First-principles data

According to PET-OMat-S+D3(BJ) (machine-learned potential), Ga₃P₂As (No. 156) has a volume of 21.1 Å³/atom.

According to r2SCAN+SOC, NaTh₃ (No. 221) has a volume of 32.1 Å³/atom.

According to r2SCAN, cubic antiperovskite Ba₃NAs has a volume of 31.7 Å³/atom.

In experiments on CdTe (F-43m), the volume is 34.01 Å³/atom (diffraction). At the PET-MAD-S 1.6+D3(BJ) (machine-learned potential) level, cubic CdTe shows a volume of 34.5 Å³/atom.

At the PET-OMat-S (machine-learned potential) level, RuCuAl₄ (No. 129) shows a volume of 16.5 Å³/atom.

Experiment gives CuCr2Se4 (Fd-3m) a volume of 19.72 Å³/atom (293 K, diffraction). At the PBE level, spinel CuCr₂Se₄ shows a volume of 20.1 Å³/atom.

At the PET-MAD-S 1.6+D3(BJ) (machine-learned potential) level, SnGe₂N₄ (No. 11) shows a volume of 13.6 Å³/atom.

At the PBEsol level, AgAuRe₂O₈ (No. 82) shows a volume of 13.5 Å³/atom.